Simulation summary

crystal  symmetry  functional  volume per atom [A^3/atom]  experimental value
Ti6VRh5  No. 71  r2SCAN  14.6  -
SrBi2S4  No. 63  r²SCAN+rVV10  26.0  -
YSeF  P63/mmc  r2SCAN  21.4  YSeF (Pnma): volume = 21.28 Å³/atom (diffraction)
TiAs2Te6  No. 12  r²SCAN+rVV10  28.1  -
Pt9InSn2  P4/mmm  r2SCAN  16.2  -
Ba5GeBr5  No. 12  r²SCAN+rVV10  39.7  -
Sr2Zn4InAl3  No. 115  r2SCAN  21.4  -
Ca6GaAl2  No. 71  r2SCAN  31.3  -
CsRbAuF6  No. 8  r2SCAN  18.1  -
LaPaGe2O8  I-4m2  r2SCAN  14.0  -
Li4PtRuO6  No. 5  r2SCAN  9.1  -
EuRhF6  No. 2  r2SCAN  14.8  -